DFT results

At the r2SCAN level, the (110) Pd₂Ti₃ surface [P4/mmm, No. 123] shows a work function of 4.03 eV.

At the r2SCAN level, the (101) Ag₇Ga₈LiMg₁₆Te₃₂ surface [I-42m, No. 121] shows a surface energy of 0.40 J/m2.

At the r2SCAN+rVV10 level, Ba₃HfO₁₅Ta₄ [P4/mbm, No. 127] (remark: or more) shows a hole mass in the heaviest direction of 50 mₑ.

According to r2SCAN, a neutral vacancy on the O sublattice in monoclinic Ga₂O₃ (O-rich chemical potentials) has a formation energy of 4.34 eV.

At the r2SCAN+rVV10 level, Nd₂RhSi₃ [P6/mmm, No. 191] shows a bulk modulus of 108 GPa.

At the r2SCAN+rVV10 level, GaO₃Si [P-31m, No. 162] shows a formation energy of -2.51 eV/atom.

At the r2SCAN level, TiMo [Pm-3m] shows a magnetic moment of 0.00 μB/atom.

At the r2SCAN+rVV10 level, Si₂Te [I-42m, No. 121] shows a shear modulus of 20 GPa and a Young's modulus of 52 GPa.

At the HSE06 level, N₂SrTi [P4/nmm, No. 129] shows a calculated band gap of 1.99 eV. In the lab, it shows a band gap of 1.63 eV (polycrystal, optical absorption edge).

According to r2SCAN, AgIrS₂ [P2₁/m, No. 11] has a density of 7.71 g/cm³, an energy above competing phases of -4 meV/atom and a cohesive energy of 4.36 eV/atom.

At the a search for hops corrected in HSE06 (with a learned potential, which alone relaxed some or all structures) level, B1 CaO shows a migration barrier for interstitial H along the easiest path, by HSE06 of 0.648 eV.

According to r2SCAN, the (100) surface of SnIrSe [Pbca] has a surface energy of 1.07 J/m2.

At the r2SCAN level, a neutral vacancy on the Cu sublattice in CuHoIr [Imma, No. 74] (Cu-rich chemical potentials) shows a formation energy of 1.69 eV.

According to evGW0 from r2SCAN, YSb3Se6 [P21/m] has a least direct gap by evGW0 of 1.24 eV.

At the r2SCAN level, a neutral N vacancy in PrHf4N6 [Cmcm] (N-rich) shows a formation energy of 4.17 eV.

According to r2SCAN+rVV10, C₂CaO₆Sr [Pmc2₁, No. 26] has a density of 3.39 g/cm³, an energy above competing phases of 5 meV/atom and a cohesive energy of 6.16 eV/atom.